[DFT (LDA)] KNaMg₂P₂ [P4mm, No. 99], neutral K antisite on the Na site, 24-atom supercell, elemental reference states: defect formation energy = -0.24 eV
[HSE03] Cd5Se4Te [I-4], (100) surface, 4.9 Å film: computed minimum direct energy gap = 2.332 eV [measured: CdSe0.8Te0.2 (alloy, P63mc): band gap 1.56 eV (film, optical absorption)]
[DFT-PBEsol] Mo₂S₂SeTe, P dopant on a Se site in a sheet, 1 of 6 replaced: total spin moment per cell = 1 μ_B, largest on-site spin moment = 0.208 μ_B
[DFT-PBEsol] Nb₂VPd₉ [P4/mmm, No. 123], neutral vacancy on the Pd sublattice (site 3 of 4), supercell of 24 atoms (remark: doubtful): electronic density of states near the Fermi level (within about 0.4 eV) = 0.959 states/eV per atom
[DFT-HSE06] Ba2O [P4/nmm], (100) surface, 12.6 Å film (remark: doubtful: it includes the strain energy of another functional's geometry): surface energy γ = 0.26 J m⁻²
[DFT-PBEsol] YAlO3 [Pnma], Cd substituting for Al, 1 in 8: total spin moment per cell = 1 μ_B, largest on-site spin moment = 0.152 μ_B
[PET-OMAD-S (machine-learned potential)] HfAu₅ [C2/m, No. 12] (remark: without LO-TO splitting): ω_max(Γ) = 146 cm-1
[DFT-r2SCAN] SnSi3 [P1]: computed VBM–CBM gap = 0.94 eV
[r2SCAN+SOC] Pd5AgSn3 [P63/mcm]: electronic density of states near the Fermi level (within about 0.4 eV) = 0.329 states/eV per atom
[DFT-HSE06] Cd₄Hg₄S₅Te₃ [Pm, No. 6], neutral vacancy on the S sublattice (site 4 of 5), supercell of 32 atoms: computed maximum gap around the Fermi energy = 0.689 eV, computed energy gap between occupied and unoccupied states = 0.689 eV
[DFT-r2SCAN] L12 Ni3Sn [Pm-3m], Ga substituting for Ni, 1 in 24: electronic density of states near the Fermi level (within about 0.4 eV) = 0.536 states/eV per atom
[DFT-PBEsol] (10-10)-oriented TiNbFe₄ surface [P-3m1, No. 164], 12.1-Å-thick slab (remark: doubtful): mean nearest-neighbour distance = 2.424 angstrom, extent of the slab's atomic coordinates along the surface normal = 10.84 angstrom, shortest interatomic distance = 2.245 angstrom